DFT results

WC predicts that NbPbP$_{2}$O$_{8}$ (No. 12) (cell parameters taken from BaNbP$_{2}$O$_{8}$) (remark: doubtful: a missing or small moment may come from starting with too little spin, or none) has a density of states within about 0.4 eV of the Fermi level of 0.436 states/eV per atom.

DFT-r2SCAN gives TaNi$_{2}$PO$_{7}$ (No. 8) (remark: not the ground state) a lowest optical phonon at the zone centre (negative if imaginary) of 85.84 cm⁻¹.

DFT-PBEsol predicts that KN$_{3}$ (No. 123) has a formation energy of -0.20 eV per atom. When KN3 (I4/mcm) is measured, the formation enthalpy is -0.33 kcal/mol.

DFT-PBEsol gives Al$_{4}$ZnMgO$_{8}$ (No. 160) a bulk modulus of 197 GPa.

DFT-r2SCAN gives Be2CdZn2Se5 (R3m) a hole mass (harmonic mean over directions) of 0.503 m_e.

DFT-r2SCAN predicts that scheelite-type HfSiO4 (I41/a) (+1.2% biaxial strain in the (110) plane) (remark: without LO-TO splitting) has a highest zone-center phonon of 894 cm⁻¹. Measurements on unstrained HfSiO4 (I41/amd) find a highest zone-centre phonon of 1018 cm⁻¹ (Raman spectroscopy).

DFT-r2SCAN gives YLiS$_{2}$ (No. 141) a formation energy of -2.15 eV per atom.

DFT-PBEsol gives TiHf$_{2}$Si$_{6}$ (No. 21) (remark: without LO-TO splitting) a highest zone-center phonon of 373 cm⁻¹.

DFT-HSE06 gives CuCo$_{2}$Nb (No. 123) (cell parameters taken from NbRh$_{2}$Cu) a density of states within about 0.2 eV of the Fermi level of 0.633 states/eV per atom, a spin polarisation near the Fermi level of 13.16 % and a largest spin moment on one atom of 2.205 μB.

DFT-r2SCAN predicts that GaAl2N3 (I4/mmm) (-0.8% biaxial strain in the (001) plane) (remark: doubtful) has a lattice thermal conductivity along the c axis at 300 K of 22.56 W/(m K).

PET-MAD-S 1.6 (machine-learned potential) gives NbInO$_{4}$ (No. 12) a mean lattice thermal conductivity at 300 K of 5.842 W/(m K) and a mean lattice thermal conductivity at 300 K with a single isotope of each element of 5.845 W/(m K).

SevenNet-0+D3(BJ) (machine-learned potential) predicts that Ga$_{2}$In$_{2}$S$_{3}$Te (No. 8) has a volume of 25.7 Å³ per atom.

PET-OMat-S (machine-learned potential) gives Zn$_{5}$Be$_{3}$S$_{8}$ (No. 156) (remark: without LO-TO splitting) a highest zone-center phonon of 601 cm⁻¹.

DFT-HSE06 predicts that NiMnCo$_{2}$B$_{2}$ (No. 42) has a calculated band gap of 0.00 eV.

mTASK predicts that CdMgGe$_{2}$As$_{4}$ (No. 82) (-1% strain applied along the [100] axis) has a calculated smallest direct gap of 1.391 eV.

DFT-PBEsol predicts that InAu$_{3}$ (No. 139) (remark: without LO-TO splitting) has a highest zone-center phonon of 142 cm⁻¹.

DFT-PBEsol predicts that AlHf$_{4}$N$_{2}$Te (No. 187) has a phonon-limited resistivity at 300 K of 31.7 μΩ cm.

DFT-r2SCAN predicts that AlGa$_{2}$P$_{2}$As (No. 119) (at a pressure of 4 GPa) has a change in volume of -4.225 %.

DFT-PBEsol predicts that PtTiBa$_{2}$O$_{6}$ (No. 225) has a lowest optical phonon at the zone centre (negative if imaginary) of 127.2 cm⁻¹ and a birefringence (extraordinary less ordinary index) of 0.000.

HSE12 predicts that Mg3Y (Pm-3m) (remark: without LO-TO splitting) has a highest zone-center phonon of 227 cm⁻¹.

r2SCAN+D4 predicts that Cs$_{2}$Mg$_{2}$PBi (No. 99) has a calculated smallest direct gap of 1.188 eV.

rev-vdW-DF2 gives Cu$_{2}$AuZn$_{5}$ (No. 139) (cell parameters taken from Pd$_{5}$AuCu$_{2}$) a calculated band gap of 0.00 eV.

DFT-PBEsol predicts that In$_{3}$Ti$_{5}$ (No. 65) has a volume of 18.0 Å³ per atom.

PET-OMAD-S+D3(BJ) (machine-learned potential) gives ZrTiSnS6 (P3m1) a volume of 19.5 Å³ per atom.

DFT-r2SCAN gives Sn$_{2}$Ag$_{2}$Ba (No. 139) (+0.75% isotropic strain within the (100) plane) a volume of 27.3 Å³ per atom. Experimentally, unstrained Sn2Ag2Ba (I4/mmm) has a volume of 26.26 Å³/atom (diffraction).

DFT-PBEsol gives Ga$_{2}$AlPAs$_{2}$ (No. 119) (+1% strain applied along the [100] axis) an energy relative to the unstrained cell of 0.790 meV/atom and a uniaxial stress, positive in tension of 1.152 GPa.

DFT (LDA) predicts that GaRhZr$_{4}$ (No. 97) has a density of states within about 0.2 eV of the Fermi level of 0.927 states/eV per atom.

DFT-r2SCAN predicts that Mg3PtPd2 (P4/mmm) has a resistivity from phonons at 300 K (in the basal plane) of 3.474 μΩ cm, a resistivity from phonons at 300 K (along c) of 2.466 μΩ cm, an electron-phonon coupling constant λ of 0.123 and an electrons' mean free path at 300 K of 44.41 nm.

MACE-MPA-0+D3(BJ) (machine-learned potential) predicts that Zn$_{3}$HgCd$_{2}$Te$_{6}$ (No. 156) has a shear modulus (Hill average) of 14.50 GPa, a Young's modulus (Hill average) of 39.30 GPa, an elastic constant C11 of 65.97 GPa, an elastic constant C12 of 38.74 GPa, an elastic constant C13 of 29.63 GPa and an elastic constant C33 of 80.05 GPa.

r2SCAN+D3(BJ) predicts that AuS2I (C2221) has a lowest optical phonon at the zone centre (negative if imaginary) of 27.93 cm⁻¹.

rev-vdW-DF2+U predicts that VAl$_{3}$O$_{4}$Cl$_{4}$ (No. 42) (cell parameters taken from Sc$_{3}$VO$_{4}$Cl$_{4}$) has a magnetic moment of 0.17 μB per atom.

rVV10 predicts that Mo2W2Se7S (Cm) has a volume of 21.0 Å³ per atom.